Computed values

DFT-PBE predicts that Ti$_2$PdPt [Pmm2] has a density of states within about 0.2 eV of the Fermi level of 1.079 states/eV per atom and a mean Fermi velocity of 3.168 10⁵ m/s.

DFT (LDA) gives LiMgH$_2$ [P4/mmm] (at a pressure of 10 GPa) a density of states within about 0.2 eV of the Fermi level of 0.203 states/eV per atom and a mean Fermi velocity of 6.661 10⁵ m/s.

SevenNet-l3i5 (machine-learned potential) gives Nb$_2$GeC [P3m1] a volume of 17 Å³/atom.

DFT-PBEsol gives Hf$_2$ZrGeO$_8$ [P2/m] a lowest optical phonon at the zone centre (negative if imaginary) of 85.75 cm⁻¹, a mean electronic relative permittivity of 4.836 and a long-wavelength refractive index (mean over directions) of 2.199.

RPBE gives TiV$_2$NbO$_8$ [Immm] a density of states within about 0.4 eV of the Fermi level of 0.446 states/eV per atom, a spin polarisation near the Fermi level of 92.16 % and a largest spin moment on one atom of 1.313 μB.

Tersoff (force field) gives 6H-SiC [P63mc] (-1% biaxial strain in the (10-10) plane) a volume of 10 Å³/atom. As measured, unstrained SiC (6-layer polytype, P63mc) has a volume of 10.36 Å³/atom (diffraction).

DFT-r2SCAN predicts that LaTiNO$_2$ [I2$_1$2$_1$2$_1$] (remark: doubtful: it includes the strain energy of another functional's geometry) has an energy relative to the Imma structure of -51.33 meV/atom.

CHGNet 0.3.0 (machine-learned potential) predicts that Ba$_2$TaZrO$_6$ [P4/mmm] has a volume of 15 Å³/atom.

MACE-MPA-0 (machine-learned potential) gives Ta3VC2 [P63/mmc] an elastic constant C44 of 62.88 GPa, a Poisson's ratio (Hill average) of 0.358, a longitudinal speed of sound in a polycrystal of 5.340 km/s, a transverse speed of sound in a polycrystal of 2.508 km/s and an elastic Debye temperature of 354.0 K.

DFT-PBEsol predicts that CoAu$_2$AgSn$_4$ [P2/m] (+1% [010] uniaxial strain) has a density of states within about 0.2 eV of the Fermi level of 0.545 states/eV per atom, a spin polarisation near the Fermi level of -4.19 %, a largest spin moment on one atom of 0.290 μB, an energy relative to the unstrained cell of 0.476 meV/atom and a uniaxial stress, positive in tension of 0.730 GPa.

PBE+D3(BJ) predicts that ordered Zn$_{0.5}$Cd$_{0.5}$Se$_{0.75}$Te$_{0.25}$ [Pmm2] (remark: doubtful: it includes the strain energy of another functional's geometry) has a formation energy of -0.5 eV/atom.

DFT-PBE gives β-AgBiSe$_2$ ((10$\bar{1}$0) biaxial strain, ε = +0.8%) a strain normal to the (10-10) plane of -0.782 %.